First-principles data

HSE06 run on V3PO7 [R3m, rhombohedral], ferromagnetic alignment finished: calculated energy gap = 2.81 eV
LDA run on ZnTe [R3m, rhombohedral] finished: GH = 26.04 GPa, Young's modulus (Voigt–Reuss–Hill average) = 67.50 GPa, C11 = 92.85 GPa, C12 = 40.45 GPa, C13 = 30.60 GPa [experimental value: ZnTe (F-43m): shear modulus = 23.4 GPa, Young's modulus = 61.1 GPa]
SevenNet-l3i5 (machine-learned potential) run on NaAg3HfTe4 [P-43m] finished: V/N = 33.3 Å³ per atom
LDA run on WCo3Al2 [P4/mmm] finished: density of states N(E) averaged over approximately EF ± 0.2 eV = 0.452 states/eV per atom
r2SCAN+rVV10 run on WV3S2Se6 [P3m1] finished: density of states N(E) averaged over approximately EF ± 0.4 eV = 0.252 states/eV per atom, near-EF spin polarization = -22.67 %, highest spin magnetic moment among all atomic sites = 1.096 μB
RPA@r2SCAN run on PdNiInSn [P4mm, tetragonal] finished: heat of formation = -0.25 eV atom⁻¹
GGA-PBEsol run on Ta5W4 [I4/mmm] finished: density of states N(E) averaged over approximately EF ± 0.2 eV = 0.802 states/eV per atom
r2SCAN+D3(BJ) run on 1T-TiS2 [P-3m1], +3% shear strain between [1-100] and [11-20] finished: density of states N(E) averaged over approximately EF ± 0.2 eV = 0.066 states/eV per atom, elastic strain energy = 3.384 meV per atom, shear stress τ = 1.883 GPa
LDA run on AuCu2GeTe4 [Fmm2, orthorhombic] finished: calculated energy gap = 0.00 eV
MACE-MPA-0 (machine-learned potential) run on Ag8In3 [C2/m, monoclinic], [100], [010] shear strain component = +2.4% finished: elastic strain energy = 1.019 meV per atom, shear stress τ = 0.712 GPa
GGA-PBEsol run on Zr2RuGe2 [P4/mbm], +0.5% uniaxial strain along [110] finished: V/N = 17.1 Å³ per atom
r²SCAN run on Sr4AuCu3 [Pmm2, orthorhombic] finished: V/N = 28.6 Å³ per atom
PBEsol+D3(BJ) run on CaAu2Al [P6_3/mmc, hexagonal] finished: calculated energy gap = 0.00 eV
optPBE-vdW run on MgSn5Te6 [C2/m] finished: calculated minimum direct energy gap = 0.443 eV
r2SCAN+D3(BJ) run on TiPt2S2Se4 [P3m1, trigonal], pressurized to 1 GPa finished: calculated energy gap = 0.00 eV
GGA-PBEsol run on La2Rh4CuBi3 [P-4m2, tetragonal] finished: heat of formation = -0.45 eV atom⁻¹